Simulation summary

L10 NiFe [P4/mmm], +2% equibiaxial strain in (001) by EAM (force field) (remark: without LO-TO splitting) => highest optical phonon frequency at Γ 523 cm⁻¹
monoclinic Al3GaO6 [Cm], under biaxial strain of -4.5% in the (010) plane, other dimensions fixed by DFT (r2SCAN) (remark: without LO-TO splitting) => highest optical phonon frequency at Γ 927 cm⁻¹
orthorhombic Cs2Tl2Br3Cl3 [Fmm2] by MACE-MPA-0 (machine-learned potential) (remark: without LO-TO splitting) => highest optical phonon frequency at Γ 197 cm⁻¹
c-BN, +1.2% uniaxial strain parallel to [110] by MACE-MPA-0+D3(BJ) (machine-learned potential) (remark: without LO-TO splitting) => highest optical phonon frequency at Γ 985 cm⁻¹ [expt.: unstrained BN (F-43m): highest zone-centre phonon 1054 cm⁻¹]